PET-OMat-S (machine-learned potential) run on FeCoMn4 (P21/m, no. 11) (remark: doubtful: it relaxed to a cell whose proportions differ from the given one's by over 8%) finished: lowest optical phonon frequency at Γ (imaginary shown as negative) = 116.6 1/cm
r2SCAN run on Rh7Li (Fm-3m, no. 225) finished: ρ_calc = 11.23 g/cm3, average nearest-neighbor distance ⟨d_NN⟩ = 2.669 Å, a-axis lattice constant = 7.549 Å, Li-site bond length averaged over the 12 nearest neighbours = 2.669 Å
r2SCAN run on inverse spinel Fe3O4, [110], [001] shear strain component = +3% (remark: doubtful: the cells may differ in a second way, such as a distortion that only some of them made, so their differences needn't come from the stated change) finished: average nearest-neighbor distance ⟨d_NN⟩ = 1.923 Å, shortest O–neighbor distance in the first coordination shell = 1.873 Å, maximum distance from O to its first-shell neighbors = 2.058 Å
SG4 run on P (R-3m, no. 166) finished: CBM effective mass = 0.45 mₑ [measured: P (black phosphorus, Cmce): electron mass 0.33 m_e (single crystal, cyclotron mass, field perpendicular to ac plane, 10.4 meV, cyclotron resonance)]
B1WC run on Ba2VInAl2S8 (P-42m, no. 111), constrained to the Sr2VInAl2S8 lattice finished: calculated E_g = 2.18 eV
GW (G₀W₀@PBE) run on cubic Na3SbSe4 finished: calculated E_g = 2.04 eV
r2SCAN run on NaZn2AlSe4 (Aem2, no. 39) (remark: doubtful: it includes the strain energy of another functional's geometry) finished: formation energy = -0.97 eV per atom
r2SCAN run on Sc4ZrZn5 (P4/mmm, no. 123) finished: volume = 18.4 Å3/atom
optB86b-vdW run on tetradymite-type Bi2Te2Se, [11-20] axis strained uniaxially by +1.5% finished: volume = 32.8 Å3/atom
MACE-MPA-0 (machine-learned potential) run on WPdSi (Pnma, no. 62) (remark: doubtful: it relaxed to a cell whose proportions differ from the given one's by over 8%; without LO-TO splitting) finished: top zone-centre optical mode = 378 1/cm
HSE06 run on Mg3HgS4 (P-43m, no. 215) finished: formation energy = -1.21 eV per atom
PBEsol run on Hg8Cd2SeS5Te4 (Cm) finished: formation energy = -0.16 eV per atom
MACE-MPA-0 (machine-learned potential) run on double perovskite Ba2CdWO6 (Fm-3m) (remark: without LO-TO splitting) finished: top zone-centre optical mode = 805 1/cm [measured: highest zone-centre phonon 845 cm⁻¹ (powder, Raman)]
r2SCAN run on VCu7 (Fm-3m) finished: magnetic moment per atom = 0.38 Bohr magnetons per atom
PBEsol run on MgTiAg4 (Cmmm, no. 65) (remark: without LO-TO splitting) finished: top zone-centre optical mode = 258 1/cm
r2SCAN run on CuTe5 (Cmmm) finished: DOS near E_F (about ±0.2 eV) = 0.347 states/eV per atom
PBEsol run on TaMnC (P-62m, no. 189) finished: DOS near E_F (about ±0.2 eV) = 0.543 states/eV per atom
rev-vdW-DF2 run on gamma-SeO2 (Pmc21, no. 26), biaxial ε_∥ = -1%, (001) plane finished: calculated direct band gap = 3.610 eV
PBEsol run on Cu8Ga (I4/mmm, no. 139) finished: volume = 11.6 Å3/atom
r2SCAN run on Co2Cu5Ni5 (C2/m, no. 12) finished: near-E_F spin polarization = -60.23 %, highest spin magnetic moment among all atomic sites = 2.044 μ_B
PBEsol+SOC run on Sc2C (P-3m1) finished: DOS near E_F (about ±0.2 eV) = 0.914 states/eV per atom, mean Fermi speed = 2.082 10⁵ m/s
r2SCAN+D3(BJ) run on La2Te2S (R-3m, no. 166) finished: calculated direct band gap = 1.482 eV
PBEsol+DMFT run on Cu2CrGeSe4 (I-42m), -1.5% biaxial strain in the (001) plane finished: largest screened d-shell local moment in the paramagnetic phase = 4.238 μ_B, largest equal-time local magnetic moment of any d shell = 4.339 μ_B
PBEsol run on BiRuF6 (R-3, no. 148) finished: volume = 15.1 Å3/atom
r2SCAN run on Sr4SeTe3 (Cmmm, no. 65), [100] axis strained uniaxially by -2.4% finished: volume = 35.6 Å3/atom
r2SCAN run on hexagonal Ni3Sn finished: volume = 12.6 Å3/atom [measured: volume 12.89 Å³/atom (diffraction)]
HSE06+D3(BJ) run on C12H8N2Te4 (P-1, no. 2), at 0.5 GPa (remark: doubtful: the cell isn't fully relaxed) finished: calculated E_g = 0.00 eV
HSE06+D3(BJ) run on C28H24N2O4S4 (P-1, no. 2) finished: calculated E_g = 1.77 eV
EAM (force field) run on Ni3Au4 (I4/mmm, no. 139), [100] axis strained uniaxially by +1.2% finished: volume = 14.5 Å3/atom
r2SCAN+D3(BJ) run on CBr2OS (P21/c, no. 14), constrained to the CCl2OS lattice finished: Voigt–Reuss–Hill shear modulus = 9.68 GPa, Hill-averaged Young's modulus = 25.00 GPa, Hill-averaged Poisson ratio = 0.291
r2SCAN run on Ca6W2N6O (R-3), at 3 GPa finished: CBM effective mass = 1.75 mₑ
PBEsol run on rock-salt CdS (Fm-3m), -4.5% biaxial strain in the (110) plane, other dimensions held finished: ΔE vs. the undeformed cell = 55.20 meV/atom, average in-plane stress (tensile positive) = -11.03 GPa